Computed values

r2SCAN gives the (100) facet of orthorhombic SrCaGe (strontium calcium germanide) [Pnma, No. 62] an ionization energy of 2.2 eV.
r2SCAN predicts that BaPbO3 [Imma] has a density of 8.26 g/cm³, an energy above competing phases of -30 meV/atom and a cohesive energy of 4.59 eV/atom. Experimentally, BaPbO3 (perovskite, Pm-3m) has a density of 8.3 g/cm³.
r2SCAN predicts that δ-strontium metasilicate has a bulk modulus of 74 GPa. In the lab, SrSiO3 (Pm-3m) shows a bulk modulus of 211 GPa (diamond-anvil cell P-V data).
r2SCAN+rVV10 gives Na2HgPb [Cmcm] a volume of 28 Å³/atom.
r2SCAN gives trigonal HfNb2C3 (hafnium niobium carbide) [P-3m1, No. 164] a density of 9.53 g/cm³, an energy above competing phases of -3 meV/atom and a states at Fermi level of 0.25 per eV per atom.
r2SCAN+rVV10 gives monoclinic C2LaLiN4 [P2_1/m, No. 11] a density of 3.72 g/cm³, an energy above competing phases of -13 meV/atom and a cohesive energy of 5.97 eV/atom.
r2SCAN gives orthorhombic intermetallic Ca3Ag2Sn3 [Cmcm, No. 63] a net moment of 0.0 μB/atom.
r2SCAN predicts that monoclinic intermetallic Ca3AgZn [P2_1/m, No. 11] has an energy of formation of -0.2 eV/atom.
AMSET (on r2SCAN's bands) gives orthorhombic BiSbSe3 [Pnma, No. 62] a mobility of electrons in the photodiode of 43.9 cm²/(V s) and a mobility of holes in the photodiode of 8.0 cm²/(V s).
r2SCAN gives Pu2Mo2C3 [C2/m] a largest atomic moment of 4.15 μB, a magnetisation of 0.00 T, a size of the spin polarisation at Fermi level of 0.00 % and a lead of parallel spins over the best other order of -15 meV per magnetic atom.
r2SCAN gives tetragonal V3P (vanadium phosphide) [P4_2/n, No. 86] a bulk modulus of 214 GPa.
r2SCAN+rVV10 gives La3HgO [Imma] a volume of 25 Å³/atom.